monoclinic In<sub>2</sub>GaYN<sub>4</sub> [Pm], at 3 GPa by MACE-MPA-0 (machine-learned potential) → volume 15.1 A^3/atom
trigonal Ge<sub>3</sub>N<sub>4</sub> [P31c], -0.75% uniaxial strain along [1-100] by DFT-PBEsol → volume 12.4 A^3/atom
orthorhombic ScPb<sub>2</sub>SbO<sub>6</sub> [Imm2], -1.6% biaxial strain in the (100) plane by DFT (LDA) → volume 13.0 A^3/atom
8H-SiC, -1.5% biaxial strain in the (10-10) plane by DFT-PBEsol → volume 10.1 A^3/atom [experimental value: unstrained SiC (8-layer polytype, P63mc): volume = 10.34 Å³/atom (diffraction)]
Co4GeSi3 [P21] by DFT-PBE → volume 11.3 A^3/atom
tetragonal KLaSn<sub>2</sub>O<sub>6</sub> [P4/mmm] by DFT-PBEsol → volume 13.4 A^3/atom
rhombohedral CaAl<sub>2</sub>TiO<sub>6</sub> [R32] by DFT (r2SCAN) → volume 9.6 A^3/atom
tetragonal NbMoCo<sub>6</sub> [P4/mmm] by DFT-PBE → volume 11.8 A^3/atom
monoclinic YLuSi<sub>2</sub>O<sub>7</sub> [C2] by DFT-PBEsol → volume 12.6 A^3/atom
monoclinic Pd<sub>2</sub>Pt<sub>6</sub>GeSi<sub>7</sub> [Pm] by PET-OMat-S (machine-learned potential) → volume 15.5 A^3/atom
C14 ZrMn2 [P63/mmc] by DFT (LDA) (remark: doubtful) → volume 13.4 A^3/atom
orthorhombic Ga<sub>4</sub>O<sub>4</sub>TeSe [Cmmm] by DFT (r2SCAN) → volume 14.2 A^3/atom
MnFeCo3Pd3 [Pmmm] by DFT (LDA) → volume 11.9 A^3/atom
BaMg2P2 [P-3m1], +1.5% biaxial strain in the (0001) plane by DFT-PBEsol → volume 25.0 A^3/atom
AlTaO4 [Pbcn] by MACE-MPA-0 (machine-learned potential) → volume 10.3 A^3/atom [experimental value: volume = 10.06 Å³/atom (diffraction)]
diamond-cubic Ge by GFN1-xTB (tight binding) → volume 24.4 A^3/atom [experimental value: volume = 22.63 Å³/atom (298 K, diffraction)]
zinc-blende CdSe [F-43m] by PBEsol+D3(BJ) → volume 27.0 A^3/atom [experimental value: CdSe (P63mc): volume = 28.05 Å³/atom (diffraction)]
orthorhombic PbS [Cmcm] by rev-vdW-DF2 → volume 26.0 A^3/atom [experimental value: PbS (Fm-3m): volume = 26.15 Å³/atom (diffraction)]
TiNbI6 [Fm-3m], at 1 GPa by DFT (LDA) → volume 39.9 A^3/atom
Cd3ZnS4 [Pm], +1% biaxial strain in the (001) plane by Stillinger-Weber (force field) → volume 23.8 A^3/atom
tetragonal La<sub>2</sub>FeAlO<sub>6</sub> [P4/mmm] by DFT-PBE → volume 11.5 A^3/atom
monoclinic MgZn<sub>2</sub>O<sub>3</sub> [Cc] by rigid-ion Morse (force field) → volume 11.8 A^3/atom
orthorhombic ordered Si<sub>0.5</sub>Ge<sub>0.5</sub> [Ama2], -0.8% uniaxial strain along [100] by DFT (LDA) → volume 20.5 A^3/atom
monoclinic TiNbN<sub>2</sub> [P2/m], +1.6% biaxial strain in the (001) plane by DFT (LDA) → volume 9.9 A^3/atom
tetragonal CrFeAl<sub>2</sub>Ge<sub>2</sub> [P-4m2], +3% biaxial strain in the (100) plane by PET-OMat-S (machine-learned potential) → volume 15.6 A^3/atom
monoclinic TiMoCN [Cm] by DFT (LDA) → volume 10.5 A^3/atom
monoclinic Ta<sub>4</sub>WMo<sub>3</sub>N<sub>8</sub> [C2/m], +0.75% biaxial strain in the (010) plane by DFT-PBEsol → volume 10.3 A^3/atom
rhombohedral K<sub>4</sub>ZnP<sub>2</sub> [R-3m] by DFT-PBE → volume 35.0 A^3/atom [experimental value: volume = 34.53 Å³/atom (diffraction)]
Mg4Ta2S9 [P-3c1] by TPSS → volume 20.2 A^3/atom
rhombohedral ordered Sn<sub>0.3</sub>Ge<sub>0.7</sub> [R3m], +2.25% biaxial strain in the (0001) plane by DFT-PBE → volume 28.6 A^3/atom
orthorhombic Cd<sub>4</sub>SSe<sub>2</sub>Te [Pmm2], +1% uniaxial strain along [010] by Stillinger-Weber (force field) → volume 28.5 A^3/atom
cubic Y<sub>4</sub>VGa<sub>12</sub> [Im-3m] by DFT-PBE → volume 19.1 A^3/atom